First-principles data

At the r2SCAN level, Ba2Se5S in C2, No. 5 shows a V/N of 32 Å³ per atom. At the GFN1-xTB (tight binding) level, PbGeSi6 in Amm2, No. 38 shows a V/N of 25 Å³ per atom. At the evGW0@r²SCAN level, Zn3HgMg2S6 in P3m1, No. 156 shows a calculated minimum direct band gap of 2.264 eV. At the r²SCAN+SOC level, Cu3ScY2 in P4/mmm, No. 123 shows an average DOS within approximately ±0.2 eV of the Fermi level of 0.573 states/eV per atom. According to LDA, PbZnCu2O4 in C2/m, No. 12 (constrained to the Cu2ZnSnO4 lattice) has a calculated band gap E_g of 0.0 eV. According to PBEsol, CuNa2RbO2 in I4mm, No. 107 (constrained to the KNa2CuO2 lattice) has a ⟨d_NN⟩ of 2.139 Å and a ⟨d_NN⟩ (Rb site, 13-fold coordination) of 3.189 Å. At the optB88-vdW level, CsGeSbBr6 in P312, No. 149 (remark: doubtful: it includes the strain energy of another functional's geometry) shows a formation energy per atom of -1.2 eV/atom. According to r2SCAN, Li2RbF3 in Immm, No. 71 (remark: without LO-TO splitting) has a highest optical phonon frequency at Γ of 475 cm^-1. According to HSE06, Nb2NaLiSe6 in Pmm2, No. 25 has a calculated band gap E_g of 0.0 eV. According to HSE06, Ag2BeGeTe3Se in P1, No. 1 (+3% (001) biaxial strain, out-of-plane dimension fixed) has a min. optical phonon freq. at Γ (imag. as negative) of 30.66 cm^-1. At the HSE06 level, MnCaF6 in R-3, No. 148 (-3% [0001] uniaxial strain) shows a largest atomic spin magnetic moment of 2.644 μB, an energy difference ΔE with respect to the unstrained lattice of 1.289 meV per atom and a uniaxial normal stress (compression negative) of -0.852 GPa. According to PET-MAD-S 1.6 (machine-learned potential), Al2PtMo in P4/mmm, No. 123 (biaxial ε_∥ = -2%, (001) plane) has a min. optical phonon freq. at Γ (imag. as negative) of 122.2 cm^-1. At the MACE-MPA-0 (machine-learned potential) level, Cs2SnH6 in P-3m1 (remark: without LO-TO splitting) shows a highest optical phonon frequency at Γ of 1486 cm^-1. According to LDA, SnAu2Ti in P4/mmm, No. 123 has a V/N of 17 Å³ per atom. At the WC level, wurtzite SiGe in P63mc (at 2 GPa) shows a V/N of 21 Å³ per atom. According to r2SCAN, stannite CdCu2SiTe4 in I-42m, No. 121 has a min. optical phonon freq. at Γ (imag. as negative) of 44.70 cm^-1. At the HSE06 level, AlCuMg4 in I422, No. 97 shows a calculated band gap E_g of 0.0 eV. According to r2SCAN, greenockite (CdS) (+0.5% [1-100] uniaxial strain) has an average lateral strain of -0.185 %. At the GW (G₀W₀@r²SCAN) level, B3N2P in C222, No. 21 shows a calculated band gap E_g of 2.6 eV. According to MACE-MPA-0 (machine-learned potential), BiCu4In4Sb3 in P-43m, No. 215 has a bulk modulus B of 59 GPa. At the PBEsol+D3 level, SrAsH in P21/m shows a m_h* (harmonic average over directions) of 0.218 m_0. According to r²SCAN+D3(BJ), Zn2Pd3Mo in P4/mmm, No. 123 has a V/N of 14 Å³ per atom. Measurements on unstrained ZrS3 (monoclinic ZrS3 type, P21/m) find a highest zone-centre phonon of 527 cm⁻¹ (Raman spectroscopy). At the GFN1-xTB (tight binding) level, ZrS3 in P21/m, No. 11 (+3% [010] uniaxial strain) (remark: doubtful: it relaxed to a cell whose proportions differ from the given one's by over 8%; without LO-TO splitting) shows a highest optical phonon frequency at Γ of 473 cm^-1. At the HLE17 level, YK2SbTe4 in P2/m, No. 10 shows a calculated band gap E_g of 1.6 eV. At the r²SCAN+SOC level, Sc4PAsBi2 in P2/m, No. 10 shows an average DOS within approximately ±0.2 eV of the Fermi level of 0.248 states/eV per atom. According to PET-MAD-S 1.6 (machine-learned potential), Cs4FrHBr4 in I4/m, No. 87 (+1.5% [100] uniaxial strain) has a V/N of 47 Å³ per atom. According to DD-RSH-CAM, Ca3Se2Te in P-3m1, No. 164 has a calculated minimum direct band gap of 3.609 eV. At the r2SCAN level, Bi3O4Cl in P4/mmm, No. 123 (constrained to the Bi3O4Br lattice) shows a ⟨d_NN⟩ of 2.433 Å and a ⟨d_NN⟩ (Cl site, 20-fold coordination) of 3.682 Å. According to r2SCAN, Pt2HfMgSr in F222, No. 22 has a length of lattice vector a of 6.181 Å, a cell length b of 6.192 Å, a lattice constant c of 11.74 Å, a calculated density of 10.06 g/cm3, a ⟨d_NN⟩ of 2.827 Å and a mean nearest-neighbour (NN) distance of hafnium for a coordination number of 4 of 2.689 Å. According to HSE06, Sr3BaO4 in Cmmm, No. 65 has a length of lattice vector a of 7.438 Å, a cell length b of 10.51 Å, a lattice constant c of 3.711 Å, a calculated density of 5.316 g/cm3, a ⟨d_NN⟩ of 2.600 Å and a mean nearest-neighbour (NN) distance of strontium for a coordination number of 6 of 2.610 Å. Experiment gives GaCuTe2 (I-42d) a formation enthalpy of -168.2 kJ/mol, or -0.4358 eV/atom. At the PBEsol level, GaCuTe2 in R-3m, No. 166 shows a formation energy per atom of -0.1 eV/atom. At the PBEsol level, MoP in P-6m2, No. 187 (sheared by +2.25% between the [11-20] and [1-100] axes) shows an average DOS within approximately ±0.2 eV of the Fermi level of 0.390 states/eV per atom, a mean Fermi velocity ⟨v_F⟩ of 6.222 10⁵ m/s, an orientationally averaged unscreened plasma frequency of 5.547 eV, a directionally averaged resistivity–mean free path product of 10.99 10⁻¹⁶ Ω m², an energy difference ΔE with respect to the unstrained lattice of 2.623 meV per atom and a shear stress component of 2.606 GPa.